Simulation summary

Al3InB2As6 [P1] / HSE06@PBE / calculated band gap 0.99 eV
Ru2CoCuAl2 [P2/m] / SevenNet-l3i5 (machine-learned potential) / volume 12.9 Å³ per atom
InYSSe2 [R3m], 2D slab, 3 monolayers / PBE+D3(BJ) (remark: doubtful) / ionization potential 6.90 eV
ZrTiO4 [P2/c], (001) surface, 7.6 Å film / DFT-PBEsol / ionization potential 6.18 eV
WNb2HfO8 [Pmmm] / DFT-PBE / density of states within about 0.4 eV of the Fermi level 0.477 states/eV per atom
fcc cobalt metal / DFT-PBEsol / density of states within about 0.4 eV of the Fermi level 1.134 states/eV per atom / spin polarisation near the Fermi level -62.54 % / largest spin moment on one atom 1.631 μB [lab value: Co (cubic close-packed (fcc), nanocrystalline, Fm-3m): ordered moment 1.8 μB (film, 21.6 nm, for Co, 300 K, SQUID magnetometry)]
Sn3Se2S4 [P-1], 2D slab, layer number N = 1 / PBE+D3(BJ) / mean distance to the nearest neighbour 2.610 Å / height between the outermost atoms 3.263 Å / lattice constant a 6.437 Å / lattice constant b 11.15 Å
Nb [Im-3m] / DFT-PBEsol / lattice constant a 3.271 Å / density 8.820 g/cm³ / mean distance to the nearest neighbour 2.832 Å / mean distance from Nb to its 8 nearest neighbours 2.832 Å [lab value: a = 3.301 Å (powder X-ray diffraction), density 8.6 g/cm³ (wire)]
CrB-type YbSi(001) surface, film thickness 3.8 Å / PET-OMat-S (machine-learned potential) / surface energy 1.28 J/m²
ReMo3S7Te [P3m1], point defect F_i (q = 0), 36-atom simulation cell, with respect to the elemental phases / PET-MAD-S 1.6 (machine-learned potential) (remark: doubtful: it includes the strain energy of another functional's geometry) / formation energy -2.30 eV
ordered Na0.25Li0.75H [Pm-3m] / DFT-PBEsol / formation energy -0.33 eV per atom
alpha-quartz SiO2 [P3221], (0001) surface, 7.4 Å film / HSE06@PBE / electron affinity 4.53 eV [lab value: SiO2 (amorphous): electron affinity 0.9 eV (300 K, approximate)]